Calculations on trigonal Ga₂O (digallium monoxide) [P3̄m1, No. 164] with r2SCAN yield a volume of 15.8 Å³/atom.
Calculations on triclinic Bi₄Pb₇Te₁₁Se₂ [P1̄, No. 2] with r2SCAN yield a volume of 36.1 Å³/atom.
Calculations on Nb2O3F3 [Cmm2] with HSE06 yield a volume of 15.3 Å³/atom.
Calculations on VReOs6 [P-6m2] with PBEsol yield a volume of 13.8 Å³/atom.
With r²SCAN+rVV10, we obtain for monoclinic ordered CsBr₀.₅Cl₂.₅ [P2₁/m, No. 11] a volume of 33.3 Å³/atom.
With r2SCAN, we obtain for K2LaS2 [P-3m1] a volume of 36.7 Å³/atom.
With r²SCAN+rVV10, we obtain for CdBeTe2 [I-42d] a volume of 27.8 Å³/atom.
In experiments on NbSbO4 (Pna21), the volume is 13.47 Å³/atom (diffraction). Calculations on stibiocolumbite (NbSbO₄) with r²SCAN+rVV10 yield a volume of 13.4 Å³/atom.
With r²SCAN+rVV10, we obtain for orthorhombic ordered InAs₀.₇₅P₀.₂₅ [Pmm2, No. 25] a volume of 27.4 Å³/atom.
Calculations on cubic GeSi₄Se₆ [F4̄3m, No. 216] with r2SCAN yield a volume of 27.5 Å³/atom.
Calculations on monoclinic AuSbS₂ [C2/c, No. 15] with r2SCAN yield a volume of 27.3 Å³/atom.
Calculations on C10H8B2F2 [P-1] with r²SCAN+D4 yield a volume of 10.0 Å³/atom.
With r2SCAN, we obtain for orthorhombic Pt₃LiO₆ [Cmmm, No. 65] a volume of 11.2 Å³/atom.
Calculations on rhombohedral Al₂GaSi₄As₃ [R3m, No. 160] with r²SCANh yield a volume of 21.6 Å³/atom.
With r2SCAN, we obtain for orthorhombic InKSb₃P [Pnma, No. 62] a volume of 33.0 Å³/atom.
As measured, SnKSb (P63mc) has a volume of 35.89 Å³/atom (diffraction). Calculations on trigonal SnKSb [P3m1, No. 156] with HSE06 yield a volume of 37.0 Å³/atom.
Calculations on monoclinic Ta₁₀Sb₅As₂Te [Pm, No. 6] with r²SCAN+rVV10 yield a volume of 20.1 Å³/atom.
Calculations on monoclinic WSeS (tungsten sulfide selenide) [Cm, No. 8] with r²SCAN+rVV10 yield a volume of 19.4 Å³/atom.
Calculations on orthorhombic Ga₅Ta₁₀GeC₂ [Amm2, No. 38] with r2SCAN yield a volume of 15.1 Å³/atom.
In experiments on LaAlO3 (Pm-3m), the volume is 11.08 Å³/atom (diffraction). With r2SCAN, we obtain for tetragonal LaAlO₃ (lanthanum aluminium oxide) [I4/mcm, No. 140] a volume of 10.9 Å³/atom.
With PBEsol, we obtain for tetragonal In₈Ag₂Rh₇ [I4/mmm, No. 139] a volume of 16.6 Å³/atom.
Calculations on rhombohedral Ni₃GeO₆ [R3̄, No. 148] with r²SCAN+U yield a volume of 9.4 Å³/atom.
With vdW-DF-cx, we obtain for rhombohedral MgAs₂Te₄ [R3̄m, No. 166] a volume of 27.8 Å³/atom.
With HSE06, we obtain for orthorhombic GeNb₂O₆ [Pbcn, No. 60] a volume of 12.6 Å³/atom.